{"compound": "Li2Be2CS", "space_group": "P4mm", "method": "PBE+D3", "calculated band gap E_g [eV]": 1.5}
{"compound": "Ga3P2As", "space_group": "P3m1", "system": "-0.8% biaxial strain in the (0001) plane", "method": "HSE06@PBE", "calculated band gap E_g [eV]": 2.0}
{"compound": "TaMoPt2Se8", "space_group": "P-6m2", "method": "r²SCAN+rVV10", "calculated band gap E_g [eV]": 0.0}
{"compound": "VW2Ge3Si3", "space_group": "Cm", "method": "DFT (PBE)", "calculated band gap E_g [eV]": 0.0}
{"compound": "Sc3AlN4", "space_group": "Cmmm", "system": "ε_[001] = +2%, uniaxial", "method": "PW91", "calculated band gap E_g [eV]": 0.2}
{"compound": "Co6ZnGeC2", "space_group": "P4/mmm", "system": "(001) plane strained biaxially by -0.8%", "method": "DFT (PBEsol)", "calculated band gap E_g [eV]": 0.0}
{"compound": "Sn2GeSi", "space_group": "C2/m", "method": "WC", "calculated band gap E_g [eV]": 0.0}
{"compound": "PtTa4C4Sn", "space_group": "P3m1", "system": "at a pressure of 3 GPa", "method": "LAK", "calculated band gap E_g [eV]": 0.0}
{"compound": "CdHgS2", "space_group": "P-6m2", "method": "HSE06 hybrid DFT", "calculated band gap E_g [eV]": 0.9}
{"compound": "NbMoSe4", "space_group": "Pmma", "system": "at a pressure of 2 GPa", "method": "GFN1-xTB (tight binding)", "calculated band gap E_g [eV]": 0.0}
{"compound": "Li3Ag3Cl5Br", "space_group": "P3m1", "method": "r2SCAN meta-GGA", "calculated band gap E_g [eV]": 2.1}
{"compound": "HfSi", "space_group": "Pnma", "system": "at the lattice parameters of TiSi", "method": "r2SCAN meta-GGA", "calculated band gap E_g [eV]": 0.0}
{"compound": "cubic perovskite PbHfO3", "system": "at a pressure of 3 GPa", "experiment": "PbHfO3 (perovskite, Pbam) at ambient pressure: band gap 3.4 eV (optical measurement)", "method": "GLLB-SC", "calculated band gap E_g [eV]": 4.7}
{"compound": "TaWN2", "space_group": "Imm2", "method": "LAK", "calculated band gap E_g [eV]": 0.0}
{"compound": "ScBi3O6", "space_group": "P-3m1", "method": "DFT (PBEsol)", "calculated band gap E_g [eV]": 1.0}
{"compound": "In2PAs", "space_group": "P-4m2", "method": "HSE06 hybrid DFT", "calculated band gap E_g [eV]": 0.4}
{"compound": "RbKAu2", "space_group": "Fm-3m", "system": "at 3 GPa", "method": "DFT (PBEsol)", "calculated band gap E_g [eV]": 0.0}
{"compound": "SiGe", "space_group": "Pm", "system": "(001) plane strained biaxially by +1%", "experiment": "Si0.5Ge0.5 (alloy, amorphous): optical gap 1.45 eV (film, hydrogenated a-Si,Ge:H, about 50 at.% Ge, glow discharge, Tauc plot)", "method": "HSE06@PBE", "calculated band gap E_g [eV]": 0.8}
{"compound": "Cu2CdHfO4", "space_group": "P-3m1", "method": "DFT (PBEsol)", "calculated band gap E_g [eV]": 0.0}
{"compound": "Mg5Cd3Se8", "space_group": "P222", "system": "at the lattice parameters of Mg5Cd3S8", "method": "HSE06@PBE", "calculated band gap E_g [eV]": 3.2}
{"compound": "bcc Sn", "experiment": "Sn (α (gray tin)): band gap 0.0 eV", "method": "DFT (PBE)", "calculated band gap E_g [eV]": 0.0}
{"compound": "CsNaCl2", "space_group": "R-3m", "system": "-1.5% biaxial strain in the (0001) plane", "method": "DFT (PBE)", "calculated band gap E_g [eV]": 4.6}
{"compound": "ScInN2", "space_group": "C2/m", "system": "+2.25% [001]/[010] shear strain", "method": "DFT (PBEsol)", "calculated band gap E_g [eV]": 1.4}
{"compound": "YSi2TaO8", "space_group": "I-4m2", "system": "ε_[100] = +2%, uniaxial", "method": "r2SCAN meta-GGA", "calculated band gap E_g [eV]": 3.7}